{"compound": "ScVO4 (scandium vanadate)", "space_group": "Cmcm", "system": "Si(V) defect, under the most favorable growth conditions for the defect", "method": "r2SCAN with HSE06 band edges", "remark": "further charges may be stable", "energy of defect formation with the Fermi level at the gap centre [eV]": 1.40}
{"compound": "VCu2S4", "space_group": "P-42m", "method": "r2SCAN+rVV10", "energy above the convex hull [meV atom⁻¹]": 98, "cohesive energy (E_coh) [eV per atom]": 4.23, "total density of states (TDOS) at E_F [per eV per atom]": 0.58, "γ_band [mJ/(mol K²)]": 9.52, "crystallographic density D_x [g cm⁻³]": 3.55}
{"compound": "Zn2PtBa", "space_group": "Cmcm", "method": "r2SCAN", "V_zz(Pt) [×10²¹ V/m²]": 24.1, "platinum electric field gradient (EFG) asymmetry parameter": 0.48}
{"compound": "BaAu6Al", "space_group": "R-3m", "method": "r2SCAN", "V_zz(Au) [×10²¹ V/m²]": -12.2, "gold electric field gradient (EFG) asymmetry parameter": 0.17}
{"compound": "GaCo2La", "space_group": "Pmma", "method": "r2SCAN+SOC", "MAE/V [MJ/m³]": 0.61, "magnetic anisotropy ΔE [meV per magnetic atom]": 0.14}
{"compound": "t-lithium iron(III) oxide", "space_group": "Pna2_1", "method": "r2SCAN+SOC", "orbital moment of Fe for c-axis magnetisation [Bohr magnetons]": 0.016, "Fe orbital magnetic moment (spin quantization axis along b) [Bohr magnetons]": 0.016}
{"compound": "MnSb(10-10) [P6_3/mmc] contact on Pb2ZrTiO6(100) [I4mm] [perovskite (110)]", "method": "r2SCAN+rVV10 with HSE06 band edges", "remark": "this method failed a lab check: a barrier's change between two metals on one substrate", "n-type SBH [eV]": 0.22, "p-type SBH [eV]": 2.89}
{"compound": "GdLaO2I2", "space_group": "P4mm", "method": "r2SCAN+SOC", "MAE/V [MJ/m³]": 0.19, "magnetic anisotropy ΔE [meV per magnetic atom]": 0.18}
{"compound": "HgCrSbCl6", "space_group": "P312", "method": "r2SCAN+SOC", "MAE/V [MJ/m³]": 0.0006, "magnetic anisotropy ΔE [meV per magnetic atom]": 0.0011}
{"compound": "BaTa2O6 (barium metatantalate)", "space_group": "P-31m", "system": "C(O) defect, under the most favorable growth conditions for the defect", "method": "r2SCAN with HSE06 band edges", "remark": "further charges may be stable", "defect formation energy of the +3 charge state for E_F at the valence band edge [eV]": -2.60}
{"compound": "Np3ZnNa4N8", "space_group": "R-3m", "method": "r2SCAN", "energy above the convex hull [meV atom⁻¹]": 76}
{"compound": "Pt4NiV", "space_group": "Cmmm", "method": "r2SCAN+SOC", "MAE/V [MJ/m³]": 0.19, "magnetic anisotropy ΔE [meV per magnetic atom]": 0.10}
{"compound": "MnHg3Te4", "space_group": "P-43m", "method": "r2SCAN+SOC", "orbital moment of Mn for c-axis magnetisation [Bohr magnetons]": 0.023, "μ_orb of Mn (spins ∥ a) [Bohr magnetons]": 0.022}
{"compound": "IrV2Se6", "space_group": "P-1", "system": "193Ir Mössbauer spectrum", "method": "r2SCAN+rVV10", "electric quadrupole splitting at the iridium nucleus [mm/s]": 1.31, "V_zz(Ir) [×10²¹ V/m²]": 7.61, "iridium electric field gradient (EFG) asymmetry parameter": 0.85}
{"compound": "Cs2H6TeO6Cl2", "space_group": "P21/c", "system": "electrons", "method": "HSE06+SOC", "thermopower at 300 K for a doping level of 1e+21 cm⁻³ [uV/K]": -20}
{"compound": "In4ZnP4S", "space_group": "R3m", "system": "holes", "method": "HSE06+SOC", "thermopower at 300 K for a doping level of 1e+21 cm⁻³ [uV/K]": 25}
{"compound": "RuFe2Si", "space_group": "P4mm", "method": "r2SCAN+SOC", "orbital moment of Ru for c-axis magnetisation [Bohr magnetons]": 0.008, "μ_orb of Ru (spins ∥ a) [Bohr magnetons]": 0.010}
{"compound": "Ba3Gd2O7", "space_group": "I4/mmm", "method": "r2SCAN", "Curie point temperature [K]": 285, "spin stiffness D [meV Å²]": 119, "exchange stiffness [pJ/m]": 2.7}
{"compound": "OsScBaO6", "space_group": "P312", "system": "recoil-free γ-ray resonance absorption by osmium-189", "method": "r2SCAN", "quadrupole coupling eQV_zz at the Os site [mm/s]": -22.33, "V_zz(Os) [×10²¹ V/m²]": -31.4, "osmium electric field gradient (EFG) asymmetry parameter": 0.00}
{"compound": "SnHgAg2Se2S2", "space_group": "Fmm2", "method": "HSE06+SOC", "ratio of electrical conductivity to relaxation time at 300 K without doping [×10¹⁸ per Ω m s]": 1.1e-05, "ratio of electrical conductivity to relaxation time at 600 K without doping [×10¹⁸ per Ω m s]": 0.011, "ratio of electrical conductivity to relaxation time at 900 K without doping [×10¹⁸ per Ω m s]": 0.15}
{"compound": "MoTmO4F", "space_group": "C2/m", "system": "O(i) defect, under the most favorable growth conditions for the defect", "method": "r2SCAN with HSE06 band edges", "defect formation energy of the +2 charge state for E_F at the valence band edge [eV]": 0.67, "defect formation energy of the +1 charge state for E_F at the valence band edge [eV]": 1.06}
{"compound": "WSe2", "space_group": "P-6m2", "system": "electrons", "method": "HSE06+SOC", "maximum PF/τ at 300 K with a Seebeck coefficient of at least 100 μV/K in magnitude [×10¹⁰ W/(m K² s)]": 10}
{"compound": "Pt2Ti2Mg", "space_group": "P4/mbm", "method": "r2SCAN", "V_zz(Pt) [×10²¹ V/m²]": 18.2, "platinum electric field gradient (EFG) asymmetry parameter": 0.47}
{"compound": "ZrScCuS4", "space_group": "Imma", "method": "r2SCAN", "vibrational free energy F_vib at T = 298 K [meV atom⁻¹]": -2}
{"compound": "ZrCuCsS3", "space_group": "Cmcm", "system": "at the r2SCAN geometry", "method": "G₀W₀@r2SCAN", "computed minimum vertical gap between the valence and conduction bands [eV]": 1.73, "observed": "band gap = 1.42 eV (diffuse reflectance)"}
{"compound": "Co3Fe", "space_group": "P4/mmm", "method": "r2SCAN+SOC", "orbital moment of Fe for c-axis magnetisation [Bohr magnetons]": 0.055, "μ_orb of Fe (spins ∥ a) [Bohr magnetons]": 0.060}
{"compound": "Ba3GdFe2O9", "space_group": "P3m1", "method": "r2SCAN", "θ_CW [K]": -38}
{"compound": "HoTe3 (holmium tritelluride)", "space_group": "Cmcm", "method": "r2SCAN+rVV10", "luminous transmittance of a 10 nm thick film [%]": 57}
{"compound": "GeSb2Te4(0001) [R-3m]/AlSb(111)B [F-43m] heterostructure", "method": "r2SCAN+rVV10 with HSE06 band edges", "remark": "this method missed its lab check", "valence band offset E_v(GeSb2Te4) − E_v(AlSb) [eV]": -0.18, "conduction band offset E_c(GeSb2Te4) − E_c(AlSb) [eV]": -1.61}
{"compound": "PNF2", "space_group": "Cmc21", "system": "F on N's site, in the growth that favours it most", "method": "r2SCAN+rVV10 with HSE06 band edges", "remark": "further charges may be stable", "defect formation energy of the +1 charge state for E_F at the valence band edge [eV]": -0.34, "defect formation energy of the 0 charge state for E_F at the valence band edge [eV]": 1.31}
{"compound": "Pd3Sr2P3", "space_group": "Immm", "system": "electron transport", "method": "r2SCAN+SOC", "remark": "The undoped crystal's own electrons and holes change the coefficient by 10 μV/K or more up to 10²¹ per cm³ at 300 K, up to 10²¹ at 600 K and up to 10²¹ at 900 K, and the second set's often at heavier doping and lower temperature too. Those values hang on the overlap, and on giving electrons and holes the same relaxation time. r2SCAN can close a real gap", "thermopower at 600 K for a doping level of 1e+18 cm⁻³ [uV/K]": -1, "thermopower at 600 K for a doping level of 1e+19 cm⁻³ [uV/K]": -1, "thermopower at 600 K for a doping level of 1e+20 cm⁻³ [uV/K]": -1}
{"compound": "IrNi3Sr2Ge4", "space_group": "P-4m2", "method": "r2SCAN", "universal anisotropic index": 1.4}